TaNb2Ge2 (P4/mbm), In_Ge center, 1 in 12
functional: HSE
substitutional energy: 1.7 eV

Ti3Se4 (P6_3/m), Al_Ti center, 1 in 12
functional: vdW-DF2
remark: doubtful: it includes the strain energy of another functional's geometry
substitutional energy: 1.5 eV

La2Ir3AgSb4 (P-4m2), Pt_Ir center (4-fold site), 1 in 12
functional: GGA-PBEsol
density of states within about 0.4 eV of the Fermi energy: 0.439 states/eV per atom

Y4O (Pm-3m), F_O center, 1 in 8
functional: DFT-LDA
remark: doubtful: it includes the strain energy of another functional's geometry
substitutional energy: 0.9 eV

Mg2Cd2ZnTe5 (Cm), Se_Te center (site 1 of 5), 1 in 15
functional: GGA-PBEsol
substitutional energy: -0.6 eV

Ba2As (I4/mmm)
functional: GGA-PBEsol
E_f: -0.9 eV atom⁻¹

GSO (Gd2SiO5), Sm_Gd center (9-fold site), 1 in 8
functional: GGA-PBEsol
net spin magnetization integrated over the cell: 54 Bohr magnetons
maximum spin magnetic moment on a single atom: 6.804 Bohr magnetons

Ti2V2AlN3 (P63/mmc), S substituting for N (next to 6 Ti), 16.7% S
functional: SG4
density of states within about 0.4 eV of the Fermi energy: 0.611 states/eV per atom

BaIrGeO6 (P312)
functional: r²SCAN
remark: not the ground state
electron spin polarization in an energy window around E_F: 78.40 %
maximum spin magnetic moment on a single atom: 1.282 Bohr magnetons

scheelite-type LuVO4
functional: MS-PBEl
theoretical energy gap: 2.8 eV
measured: LuVO4 (I41/amd): band gap 3.76 eV (optical absorption)

LiGeBiTe3 (11-20) (P3m1), 4.3 Å film
functional: LAK
remark: doubtful: it includes the strain energy of another functional's geometry
surface energy γ: 0.1 J/m^2

CaMg5Ag2 (Immm)
functional: AM05
remark: doubtful: it includes the strain energy of another functional's geometry
E_f: -0.1 eV atom⁻¹

BaSrSnTe3 (C2)
functional: Hartree-Fock
theoretical energy gap: 6.9 eV

Ca2ScO3 (001) (Immm), 19.7 Å film
functional: MS0
workfunction: 3.5 eV

MgCoGa2 (010) (P2_1/c), 10.7 Å film
functional: GGA-PBEsol
surface energy γ: 1.6 J/m^2

ScNbCo2 (110) (P4/mmm), 8.6 Å film
functional: DFT-LDA
density of states within about 0.2 eV of the Fermi energy: 0.939 states/eV per atom
maximum spin magnetic moment on a single atom: 0.000 Bohr magnetons